tellurium-I / LDA / bulk modulus 41 GPa [lab value: bulk modulus = 23 GPa (measurement temperature between 1 and 300 K)]
layered hexagonal aluminum nitride (P63/mmc, #194), P = 10 GPa / MACE-MPA-0+D3(BJ) (machine-learned potential) / bulk modulus 270 GPa [lab value: AlN (P63mc) at ambient pressure: bulk modulus = 201 GPa]
Co3PtSi4 (R3, #146) / GFN1-xTB (tight binding) / bulk modulus 147 GPa
In2ScAlO6 (P-6m2, #187) / MACE-MPA-0 (machine-learned potential) / bulk modulus 159 GPa
MgHgS2 (R3m) / PET-MAD-S 1.6 (machine-learned potential) / bulk modulus 56 GPa
wurtzite zinc oxide / PET-MAD-S 1.6 (machine-learned potential) / bulk modulus 149 GPa [lab value: bulk modulus = 136 GPa (wurtzite (B4), powder, 300 K, high-pressure XRD)]
cubic SnTiO3 (Pm-3m, #221) / PBEsol / bulk modulus 193 GPa [lab value: SnTiO3 (R-3): bulk modulus = 23 GPa (synchrotron powder diffraction in a diamond anvil cell to 19 GPa)]
hcp Fe (P63/mmc) / PET-OMat-S (machine-learned potential) / bulk modulus 206 GPa [lab value: Fe (Im-3m): bulk modulus = 170 GPa (isothermal)]
K2Sn2CS (P3m1, #156) / PET-MAD-S 1.6 (machine-learned potential) / bulk modulus 33 GPa
MnCrGe2 (Fm-3m, #225) / LDA / bulk modulus 191 GPa
barium (Im-3m, #229) / r²SCAN / bulk modulus 9 GPa [lab value: bulk modulus = 10.3 GPa (bcc, 298 K, annealed)]
Ba3In2O5Cl2 (I4/mmm) / PET-OMAD-S (machine-learned potential) / bulk modulus 70 GPa
AlB2P2Sb (P3m1) / PBE / bulk modulus 101 GPa
Be3ZnSe4 (P-43m, #215) / PBE / bulk modulus 70 GPa
bcc molybdenum / PBEsol / bulk modulus 279 GPa [lab value: bulk modulus = 261 GPa (bcc)]
Li2AgAl (F-43m, #216), at the lattice parameters of Li2AgIn / rev-vdW-DF2 / bulk modulus 27 GPa